DFT results

KNbO3 [P4mm] | r2SCAN | a: 3.976 Å | c-axis lattice parameter: 4.105 Å | calculated density: 4.606 g/cm³ | average distance from each atom to its closest neighbor: 2.092 Å | distance from niobium to the closest atom in its first coordination shell: 1.845 Å | d_max from Nb to its first coordination shell: 2.260 Å; vs experiment: a = 3.997, c = 4.063 Å (tetragonal); KNbO3 (Amm2): density = 4.64 g/cm³ (298 K)
hexagonal ZnP2 (zinc diphosphide) [P6_3/mmc] | optB88-vdW | cell volume per atom: 17 A^3/atom; vs experiment: ZnP2 (P41212): volume = 19.99 Å³/atom (diffraction)
cubic IrIn2 [Fm-3m] | PET-OMAD-S (machine-learned potential) (remark: without LO-TO splitting) | highest optical phonon frequency at Γ: 147 cm-1
trigonal RbLiHgF6 [P312] | LDA+U (remark: doubtful: a missing or small moment may come from starting with too little spin, or none) | average DOS within approximately ±0.2 eV of the Fermi level: 1.055 states/eV per atom
monoclinic NaHClBr [Cm] | r2SCAN | wavenumber of the lowest-lying optical phonon at the Brillouin zone centre (negative if imaginary): 72.30 cm-1 | direction-averaged optical dielectric constant: 2.439 | directionally averaged long-wavelength refractive index: 1.562
Mo2IrNi [P4/mmm] | LDA | enthalpy of formation: -0.2 eV atom⁻¹
rhombohedral In2Al3P2Sb3 [R3m], keeping the In2Al3As2Sb3 lattice | r2SCAN | calculated band gap: 0.0 eV
orthorhombic RuSi (ruthenium monosilicide) [Pnma] | HSE06 | wavenumber of the lowest-lying optical phonon at the Brillouin zone centre (negative if imaginary): 124.6 cm-1
Ta5Mo3 [Pmm2] | HSE06 | average DOS within approximately ±0.2 eV of the Fermi level: 0.691 states/eV per atom
tetragonal MgBeHg2S4 [I-42m] | PBEsol (remark: doubtful) | static k value: 13
monoclinic CuNiGe3O8 [Cm] | evGW0@r2SCAN | calculated band gap: 4.3 eV
Zr3FeRh2 [P4/mmm] | optB88-vdW | calculated band gap: 0.0 eV
MgTe [P-3m1] | G0W0+BSE | RI at 589 nm (incl. excitons): 2.569
Ti2HfVGe2 [P-4m2] | vdW-DF3-opt2 | average DOS within approximately ±0.2 eV of the Fermi level: 0.866 states/eV per atom
hexagonal LaAgO2 [P6_3/mmc] | WC | calculated band gap: 2.9 eV
monoclinic CsH2N [Cm], +2% biaxial strain in (100), no Poisson relaxation | vdW-DF2 (remark: without LO-TO splitting) | highest optical phonon frequency at Γ: 3287 cm-1